Calculated properties

* ordered Sr2Mg0.5Zn0.5N2 (100) surface (space group Cmmm, no. 65), 5.4 Å film: r2SCAN meta-GGA calculated band gap 0.51 eV
* ordered Hf0.5Zr0.5O2 (space group Pc, no. 7): PBEsol0 calculated band gap 6.07 eV
* carbon (space group Fd-3m, no. 227): GW (G0W0 from PBE) calculated band gap 5.46 eV; vs observed: band gap 5.5 eV (diamond, 300 K)
* fluorite-type SrCl2 (space group Fm-3m): HSE06@PBE calculated band gap 6.71 eV; vs observed: band gap 7.5 eV
* monoclinic gallium(III) oxide (100) surface, 12.1 Å film: PW91 calculated band gap 1.89 eV; vs observed: bulk Ga2O3 (β, C2/m): optical gap 4.7 eV (single crystal, (100) face, UV transmission)
* ordered Sn0.5Ge0.5O2 (100) surface (space group I-4m2, no. 119), 5.8 Å film: r2SCAN meta-GGA calculated band gap 1.76 eV
* ordered Mg0.5Zn0.5O (11-20) surface (space group P3m1, no. 156), 9.8 Å film: HSE06@PBE calculated band gap 3.87 eV; vs observed: Mg0.5Zn0.5O (alloy): band gap 4.5 eV (film, metastable solid solution)
* Ba1 Br1 Cl1 (100) surface (space group P4/nmm, no. 129), 7.4 Å film: PBE0@PBE calculated band gap 6.67 eV
* In3 Sn1 (space group Cmmm, no. 65): revPBE calculated band gap 0.00 eV; vs observed: In3 Sn1 (I4/mmm): band gap 0 eV (a metal, no gap)
* Ba1 Li2 Mg1 O8 P2 (space group P-3, no. 147): HSEsol calculated band gap 7.72 eV
* ordered Sn0.5Ge0.5SSe (space group Pm, no. 6), two-dimensional structure, 1 layer: HSE06@PBE calculated band gap 1.09 eV
* schiavinatoite (BNbO4), (110) face, 8.9 Å film: PBE0@PBE calculated band gap 5.37 eV
* Bi2PCl2I (space group Pmn21): HSE06 hybrid DFT calculated band gap 1.54 eV
* ordered ScSbSe0.5Te2.5 (010) surface (space group Cm, no. 8), 8.0 Å film: HSE06 hybrid DFT (remark: doubtful: the step to a band edge, which was taken from another method's bands, may not hold here) calculated band gap 0.74 eV
* m-zirconium dioxide (010) surface, 7.9 Å film: HSE06@PBE calculated band gap 3.57 eV; vs observed: bulk ZrO2 (P21/c): band gap 5.5 eV
* Bi2Sb2Se3Te3 (space group Pm): DFT-LDA calculated band gap 0.18 eV
* ordered PbS0.5Se0.5 (11-20) surface (space group R-3m, no. 166), 8.6 Å film: HSE06 hybrid DFT calculated band gap 1.91 eV; vs observed: bulk PbS0.5Se0.5 (alloy, Fm-3m): band gap 0.33 eV (300 K)
* sodium chloride (110) surface, 4.0 Å film: HSEsol calculated band gap 5.78 eV; vs observed: bulk NaCl (Fm-3m): band gap 8.8 eV (single crystal, approximate, from Wannier-Mott exciton series limit)
* aluminum tantalate (010) surface (space group C2/c, no. 15), 10.0 Å film: HSE06@PBE calculated band gap 5.11 eV
* lead(II) chloride (110) surface (space group Fm-3m, no. 225), 4.9 Å film: RPBE calculated band gap 3.74 eV; vs observed: bulk PbCl2 (orthorhombic, Pnma): band gap 4.86 eV (5 K, from n=1 and n=2 excitons, assumed hydrogenic, exciton series)
* TaNbAs4 (space group Cm), (010) surface, 10.1 Å film: r2SCAN meta-GGA calculated band gap 0.00 eV
* ordered In0.6Ga0.4P0.6As0.4 (space group Cm, no. 8): B3LYP calculated band gap 1.09 eV
* ordered Ga0.8Al0.2P0.8As0.2 (space group R3m, no. 160): WC calculated band gap 1.28 eV
* Ta7NbC2N2 (space group Pm): MS2 calculated band gap 0.00 eV
* Al3 Ge1 Pd2 Pt2 (space group P1, no. 1): PW91 calculated band gap 0.00 eV
* half-Heusler LiMgAs (110) surface, 11.0 Å film: HSE06@PBE calculated band gap 2.06 eV
* C1 Si1 Ti2 (010) surface (space group Pmc2_1, no. 26), 4.7 Å film: r2SCAN meta-GGA calculated band gap 0.00 eV
* Sm3InN (space group Pm-3m): DFT (PBE) calculated band gap 0.00 eV
* Ag4 Bi1 Li8 Sb3 (space group P-43m, no. 215): AM05 calculated band gap 0.00 eV
* Cd2 Cl6 Zn1 (space group C2/m, no. 12), two-dimensional structure, 2 layers: HSE06@PBE calculated band gap 5.18 eV
* S1 Se1 Sn1 (space group C2/m, no. 12), two-dimensional structure, 1 layer: DFT-LDA calculated band gap 0.81 eV; vs observed: S1 Se1 Sn1 (alloy, P-3m1): band gap 1.59 eV (nanostructure, diffuse reflectance)
* Cd1 O6 Sn1 Ti1 Zn1 (space group R3, no. 146): DFT (PBEsol) calculated band gap 2.34 eV